Calculated properties

We ran r²SCAN+D3 on LaPdBi (space group F-43m) and found that its formation energy is -1.10 eV per atom.
We ran r²SCANh on CaMg2 (space group P63/mmc) and found that its formation energy is -0.13 eV per atom. Experiment gives CaMg2 (P63/mmc) a formation enthalpy of -39.3 kJ/mol.
When 1T-HfTe2 is calculated with OFR2, the formation energy is -0.90 eV per atom.
We ran r²SCANh on USi3 (space group Pm-3m) and found that its formation energy is -0.36 eV per atom. In the lab, it shows a formation enthalpy of -132.2 kJ/mol (direct-reaction calorimetry).
We ran PET-OMat (a learned potential that was trained on PBE), at its own relaxed structure and not DFT's on CePt2 (space group Fd-3m) and found that its formation energy is -1.01 eV per atom.
When NaCl-type BaS is calculated with MACE-MPA-0 (a learned potential that was trained on PBE), at its own relaxed structure and not DFT's, the formation energy is -2.08 eV per atom. In the lab, it shows a formation enthalpy of -460 kJ/mol (298 K, tabulated standard enthalpy).
When A15 V3Ir (space group Pm-3n) is calculated with r2SCAN meta-GGA, the formation energy is -0.57 eV per atom.
We ran HSE06 hybrid DFT on orthorhombic SnS (space group Pnma) and found that its formation energy is -0.44 eV per atom. Experiment gives SnS (Pnma) a formation enthalpy of -100 kJ/mol (298 K).
When Ag2VI3O11 (space group Pbca) is calculated with PBE+U, the formation energy is -0.93 eV per atom.
We ran RPBE on ZrGeTe4 (space group Cmc21) (remark: it relaxed far from the starting structure) and found that its formation energy is -0.53 eV per atom.
We ran RPBE on ε-FeSi (space group P213) and found that its formation energy is -0.44 eV per atom. When it is measured, the formation enthalpy is -80.3 kJ/mol (298 K).
When IrGe (space group Pnma) is calculated with LAK, the formation energy is -0.33 eV per atom. In the lab, it shows a formation enthalpy of -66.2 kJ/mol (by direct synthesis calorimetry).
We ran optB86b-vdW on NaCl-type RbH and found that its formation energy is -0.26 eV per atom. As measured, it has a formation enthalpy of -12 kcal/mol (rock-salt, 298 K).
We ran r²SCAN0 on TlSe-type TlS and found that its formation energy is -0.36 eV per atom. Experiment gives it a formation enthalpy of -0.2732 eV/atom (298 K).
We ran OFR2 on IrSe2 (space group Pnma) and found that its formation energy is -0.39 eV per atom.
We ran revPBE on wurtzite-stannite Li2CdGeS4 and found that its formation energy is -0.83 eV per atom.
When CoSn-type RhPb is calculated with DFT (PBEsol), the formation energy is -0.07 eV per atom. In experiments on it, the formation enthalpy is -33 kJ/mol (high-temperature direct synthesis calorimetry).
When α-SrSiO3 (space group C2/c) is calculated with HSE06 hybrid DFT, the formation energy is -3.13 eV per atom. In experiments on it, the formation enthalpy is -1633.9 kJ/mol, or -3.3868 eV/atom (298 K).
When FeB-type HfSi (space group Pnma) is calculated with r2SCAN meta-GGA, the formation energy is -0.86 eV per atom. As measured, it has a formation enthalpy of -142.26 kJ/mol.
When Li2PbGeS4 (space group I-42m) is calculated with optB88-vdW, the formation energy is -0.92 eV per atom.
When vacancy-ordered double perovskite Rb2SnBr6 (space group Fm-3m) is calculated with LAK, the formation energy is -1.35 eV per atom.
We ran PET-OMat (a learned potential that was trained on PBE), at its own relaxed structure and not DFT's on beta-Cs2SO4 and found that its formation energy is -1.88 eV per atom. Measurements on it find a formation enthalpy of -1420 kJ/mol (II, 298 K).
We ran HSEsol on cubic Laves phase LaRh2 and found that its formation energy is -0.82 eV per atom.
We ran MS2 on Cs2AgInCl6 double perovskite (space group Fm-3m) and found that its formation energy is -1.49 eV per atom.